Computed values

Formula; Symmetry; System; Functional; Remark; Result; experimental value
ordered In₀.₅Ga₀.₅As; P3m1, trigonal; +1.6% (0001) biaxial strain, out-of-plane dimension fixed; PBEsol; -; lowest zone-center optical phonon frequency (negative if imaginary) 36.82 cm⁻¹; -
rock-salt titanium(III) nitride; Fm-3m, cubic; under uniaxial strain of +2% in the [001] direction, other dimensions fixed; PBE; -; "density of states at the Fermi level 0.423 states/eV per atom; average Fermi velocity 7.112 10⁵ m/s"; -
low quartz (silicon(IV) oxide); -; +2% (0001) biaxial strain, out-of-plane dimension fixed; PBEsol; -; static dielectric constant κ 4.6; unstrained SiO2 (quartz, P3121): static permittivity = 4.3 (single crystal, low frequency)
HfW₂MoN₄; P-3m1, trigonal; -1.2% (11-20) biaxial strain; PBEsol; -; atomic volume 10.1 Å3/atom; -
CdHgBeTe3; P3m1; -1.5% uniaxial strain along [1-100]; RPBE; -; calculated smallest direct gap 0.610 eV; -
silicon diphosphate; P6₃/m, hexagonal; -1% (0001) biaxial strain; LDA; -; effective mass of electrons 0.70 mₑ; -
Rb4GaVF12; P-3m1; -3% uniaxial strain along [0001]; PBEsol; -; "E(ε) − E(0) 0.649 meV/atom; uniaxial stress (tension positive) -0.404 GPa"; -
Li₅ZrNAs₂; P4/mmm, tetragonal; -; LDA; -; density of states within about 0.2 eV of the Fermi energy 0.097 states/eV per atom; -
ordered AlP₀.₂₅As₀.₅Sb₀.₂₅; R3m, rhombohedral; +0.5% uniaxial strain parallel to [0001]; PBEsol; -; "unit-cell parameter a 4.058 Å; length of lattice vector c 40.12 Å; D_calc 3.575 g/cm^3; average nearest-neighbor distance 2.457 Å; shortest Sb–neighbor distance in the first coordination shell 2.579 Å; maximum first-shell Sb–neighbour separation r_max 2.659 Å"; -
L12 Fe3Al; Pm-3m; -; PET-OMat-S (machine-learned potential); -; atomic volume 12.2 Å3/atom; -
Zr₂O₃Te; Pmm2, orthorhombic; -; PBE; doubtful; directionally averaged hole effective mass (harmonic mean) 0.240 mₑ; -
pyrite-type MgTe2; Pa-3; -1.5% biaxial strain in the (111) plane; PET-OMat-S+D3(BJ) (machine-learned potential); -; "E(ε) − E(0) 3.693 meV/atom; avg. in-plane stress (+ = tension) -1.414 GPa"; -
ordered Sn₀.₇₅Ge₀.₂₅O₂; Immm, orthorhombic; +2.25% [010]/[100] shear strain; HSE06@PBE; -; calculated E_g 2.42 eV; -
Ca₃SiO; Imma, orthorhombic; -; r2SCAN; -; "D_calc 2.631 g/cm^3; average nearest-neighbor distance 2.505 Å; unit-cell parameter a 6.636 Å; length of lattice vector b 9.388 Å; length of lattice vector c 6.658 Å; avg. NN distance at the Si site (12 neighbors) 3.325 Å"; a = 6.668, b = 9.43, c = 6.668 Å (single crystal, 295 K, single-crystal XRD, on the paper's own axes)
ordered VAl₀.₅Ga₀.₅O₃; R3, rhombohedral; -; PET-OMat-S (machine-learned potential); -; atomic volume 10.1 Å3/atom; -
Mg4Zn3O7; R3m; -; rSCAN; -; calculated smallest direct gap 2.816 eV; -